First-principles data

We ran r2SCAN on face-centered cubic palladium ((001)-plane biaxial strain: +1.5%) and found that its DOS within ~0.2 eV of E_F is 2.036 states/eV per atom, its average v_F is 2.924 10⁵ m/s, its free-carrier plasma energy averaged over all directions is 7.298 eV, its Drude ħω_p (ab-plane component) is 7.310 eV, its unscreened plasma frequency along c is 7.274 eV and its orientationally averaged ρλ figure of merit is 4.391 10⁻¹⁶ Ω m². Experiment gives unstrained Pd (Fm-3m) a plasma energy of 5.5 eV and a plasma energy of 5.67 eV (from infrared Drude fit, optical).
When intermetallic AgAu2 (space group I4/mcm) is calculated with PBE, the DOS within ~0.2 eV of E_F is 0.293 states/eV per atom.
We ran PBEsol on intermetallic Ti2RuCu (space group P4mm) (remark: doubtful: the average over energy may be far from the value at the Fermi level itself, and can even change the other way) and found that its DOS within ~0.2 eV of E_F is 0.922 states/eV per atom.
We ran PBE on LuNi2B2C (space group I4/mmm) and found that its DOS within ~0.2 eV of E_F is 0.479 states/eV per atom.
We ran LDA on fluorite-type lanthanum dihydride (space group Fm-3m) (at p = 10 GPa) and found that its DOS within ~0.2 eV of E_F is 0.284 states/eV per atom, its average v_F is 5.576 10⁵ m/s, its free-carrier plasma energy averaged over all directions is 4.375 eV and its orientationally averaged ρλ figure of merit is 14.98 10⁻¹⁶ Ω m². Experimentally, LaH2 (Fm-3m) has a plasma energy of 3.88 eV (film, ellipsometry).
We ran r2SCAN on 4H-silver (space group P63/mmc) ((0001)-plane biaxial strain: -1.5%) and found that its DOS within ~0.2 eV of E_F is 0.258 states/eV per atom, its average v_F is 14.56 10⁵ m/s, its free-carrier plasma energy averaged over all directions is 9.302 eV, its Drude ħω_p (ab-plane component) is 9.359 eV, its unscreened plasma frequency along c is 9.187 eV and its orientationally averaged ρλ figure of merit is 8.397 10⁻¹⁶ Ω m². When unstrained Ag (Fm-3m) is measured, the plasma energy is 8.9 eV (Drude fit to optical data), the plasma energy is 9.17 eV (Drude fit to measured dielectric function) and the plasma energy is 9.01 eV (Drude fit by eye to infrared optical constants).
When cubic titanium carbide is calculated with PW91, the DOS within ~0.2 eV of E_F is 0.149 states/eV per atom.
When α-zirconium is calculated with PBE, the DOS within ~0.2 eV of E_F is 1.034 states/eV per atom and the average v_F is 3.339 10⁵ m/s.
When cubic trivanadium silicide is calculated with LDA, the DOS within ~0.2 eV of E_F is 1.527 states/eV per atom.
We ran PBE+D3 on barium monogermanide (BaGe) (space group Cmcm) (using the BaSi cell parameters) and found that its DOS within ~0.2 eV of E_F is 0.371 states/eV per atom and its average v_F is 3.504 10⁵ m/s.
We ran PBEsol on NiAl (space group P-6m2) and found that its DOS within ~0.2 eV of E_F is 0.374 states/eV per atom, its average v_F is 6.292 10⁵ m/s, its VRH shear modulus G is 77.19 GPa, its VRH Young's modulus is 199.0 GPa, its C11 is 223.7 GPa and its C12 is 112.8 GPa. Measurements on NiAl (Pm-3m) find a shear modulus of 70 GPa (single crystal, aggregate average of measured single-crystal constants). Measurements on NiAl (Pm-3m) find a Young's modulus of 195 GPa (single crystal, scanning acoustic microscopy and depth-sensing indentation).
We ran r2SCAN on B2 RuAl (space group Pm-3m) and found that its DOS within ~0.2 eV of E_F is 0.758 states/eV per atom, its average v_F is 5.804 10⁵ m/s, its free-carrier plasma energy averaged over all directions is 8.023 eV and its orientationally averaged ρλ figure of merit is 5.566 10⁻¹⁶ Ω m².
When Ti2CGa MAX phase is calculated with LDA, the DOS within ~0.2 eV of E_F is 0.341 states/eV per atom.
We ran LDA on Cu3SbTe4 (space group P-43m) and found that its DOS within ~0.2 eV of E_F is 0.510 states/eV per atom, its VRH shear modulus G is 22.75 GPa, its VRH Young's modulus is 60.53 GPa, its C11 is 87.76 GPa, its C12 is 45.32 GPa and its C44 is 23.83 GPa.
We ran PBEsol on lanthanum osmium silicide (LaOs2Si2) (space group I4/mmm) (using the LaCo2Si2 cell parameters) and found that its DOS within ~0.2 eV of E_F is 0.535 states/eV per atom.
We ran PBEsol on H-phase Ti2AlC (+1.5% (0001) biaxial strain, out-of-plane dimension fixed) and found that its DOS within ~0.2 eV of E_F is 0.335 states/eV per atom, its strain energy is 7.046 meV/atom and its average in-plane normal stress (+ tensile, − compressive) is 5.401 GPa.
We ran PBEsol on fcc platinum (at p = 10 GPa) and found that its DOS within ~0.2 eV of E_F is 1.703 states/eV per atom, its average v_F is 4.510 10⁵ m/s, its VRH shear modulus G is 80.78 GPa, its VRH Young's modulus is 224.7 GPa, its C11 is 423.1 GPa and its C12 is 302.8 GPa. Measurements on Pt (cubic, Fm-3m) at ambient pressure find a C11 of 346.7 GPa (single crystal) and a C12 of 250.7 GPa (single crystal). Measurements on Pt (fcc, Fm-3m) at ambient pressure find a shear modulus of 61 GPa and a Young's modulus of 173 GPa.
When rocksalt zirconium nitride is calculated with PBEsol, the DOS within ~0.2 eV of E_F is 0.329 states/eV per atom, the average v_F is 10.30 10⁵ m/s, the VRH shear modulus G is 159.6 GPa, the VRH Young's modulus is 400.0 GPa, the C11 is 589.2 GPa and the C12 is 110.4 GPa. In the lab, it shows a shear modulus of 160 GPa, a Young's modulus of 510 GPa (fcc), a C11 of 471 GPa (295 K, neutron scattering) and a C12 of 88 GPa (295 K, neutron scattering).
When SrCu2Ge2 (space group I4/mmm) is calculated with PBEsol, the DOS within ~0.2 eV of E_F is 0.314 states/eV per atom, the VRH shear modulus G is 45.27 GPa, the VRH Young's modulus is 114.7 GPa, the C11 is 163.6 GPa, the C12 is 24.57 GPa and the C13 is 55.96 GPa.
We ran LDA on inverse perovskite Sc3InC and found that its DOS within ~0.2 eV of E_F is 0.154 states/eV per atom, its VRH shear modulus G is 92.23 GPa, its VRH Young's modulus is 217.8 GPa, its C11 is 247.6 GPa, its C12 is 46.55 GPa and its C44 is 87.07 GPa.
When TiNbRu2 (space group P4/mmm) is calculated with r2SCAN, the DOS within ~0.2 eV of E_F is 0.681 states/eV per atom, the average v_F is 3.729 10⁵ m/s, the free-carrier plasma energy averaged over all directions is 4.838 eV, the Drude ħω_p (ab-plane component) is 5.213 eV, the unscreened plasma frequency along c is 3.984 eV and the orientationally averaged ρλ figure of merit is 10.42 10⁻¹⁶ Ω m².
We ran BLYP on NbTaRuC (space group P-6m2) and found that its DOS within ~0.2 eV of E_F is 0.625 states/eV per atom.
We ran r2SCAN on TiNb2CN2 (space group P-6m2) and found that its DOS within ~0.2 eV of E_F is 0.672 states/eV per atom, its VRH shear modulus G is 159.1 GPa, its VRH Young's modulus is 403.8 GPa, its C11 is 526.4 GPa, its C12 is 188.7 GPa and its C13 is 107.5 GPa.
We ran SCAN on cubic rhenium trioxide (remark: doubtful) and found that its DOS within ~0.2 eV of E_F is 0.214 states/eV per atom.
When breithauptite (NiSb) (space group P63/mmc) is calculated with r2SCAN, the DOS within ~0.2 eV of E_F is 0.456 states/eV per atom, the average v_F is 6.581 10⁵ m/s, the free-carrier plasma energy averaged over all directions is 6.473 eV, the Drude ħω_p (ab-plane component) is 6.614 eV, the unscreened plasma frequency along c is 6.183 eV and the orientationally averaged ρλ figure of merit is 10.00 10⁻¹⁶ Ω m².
When InBP2 (space group P3m1) is calculated with PBE, the DOS within ~0.2 eV of E_F is 0.106 states/eV per atom.
We ran r2SCAN on intermetallic Ti2RhCu (space group P4mm) (remark: doubtful: the average over energy may be far from the value at the Fermi level itself, and can even change the other way) and found that its DOS within ~0.2 eV of E_F is 0.755 states/eV per atom.
When intermetallic YAu2Sn (space group Fm-3m) is calculated with optB88-vdW, the DOS within ~0.2 eV of E_F is 0.354 states/eV per atom and the average v_F is 9.615 10⁵ m/s.
We ran LDA on TiAu2In (space group Fm-3m) and found that its DOS within ~0.2 eV of E_F is 0.593 states/eV per atom and its average v_F is 3.964 10⁵ m/s.
We ran AM05 on AuPd2In (space group P-3m1) (on the lattice of AuAg2In) and found that its DOS within ~0.2 eV of E_F is 0.531 states/eV per atom.
We ran r2SCAN on Sc2In (space group P63/mmc) and found that its DOS within ~0.2 eV of E_F is 1.293 states/eV per atom.
When intermetallic InAuAgSn (space group P3m1) (using the InAuPdSn cell parameters) is calculated with r2SCAN, the DOS within ~0.2 eV of E_F is 0.284 states/eV per atom and the average v_F is 11.57 10⁵ m/s.